Simulation summary

CeScSi-type TiGdGe, ε_biax = -1% in the (001) plane
functional: PET-OMat-S (machine-learned potential)
mean atomic volume: 21 Å³ per atom
lab value: unstrained TiGdGe (I4/mmm): volume 21.17 Å³/atom (diffraction)

rock-salt barium sulphide (No. 225)
functional: rSCAN
polycrystalline Poisson's ratio ν (Hill average): 0.252
polycrystalline longitudinal sound velocity: 4.345 km/s
transverse elastic wave velocity in the polycrystal: 2.503 km/s
θ_D from the mean sound velocity: 257.2 K

LiAg (Cmcm)
functional: PET-MAD-S 1.6 (machine-learned potential)
mean atomic volume: 17 Å³ per atom
lab value: LiAg (Pm-3m): volume 15.90 Å³/atom (diffraction)

Sr3ZrSn2O9 (Cmmm), +1% biaxial strain in the (010) plane
functional: PET-OMAD-S (machine-learned potential)
total energy per atom referenced to zero strain: 2.487 meV atom⁻¹
average in-plane stress (tensile positive): 2.865 GPa

cubic ordered Ta0.5Nb0.5W (No. 216)
functional: DFT (LDA)
mean density of states in a window of roughly ±0.2 eV centred on E_F: 0.667 states/eV per atom
mean Fermi speed: 7.207 10⁵ m/s

β-lead(IV) oxide
functional: PET-MAD-S 1.6 (machine-learned potential)
remark: without LO-TO splitting
highest optical phonon frequency at Γ: 637 cm^-1
lab value: highest zone-centre phonon 653 cm⁻¹ (Raman)

MnPS3 (manganese phosphorus trisulfide), nanosheet
functional: DFT (LDA)
largest atomic spin magnetic moment: 1.793 μ_B

β-silicon carbide, +1.2% strain applied along the [001] axis
functional: MACE-MPA-0 (machine-learned potential)
remark: without LO-TO splitting
highest optical phonon frequency at Γ: 741 cm^-1
lab value: unstrained SiC (3C (zinc blende), F-43m): highest zone-centre phonon 797.5 cm⁻¹ (292 K, FTIR reflectance)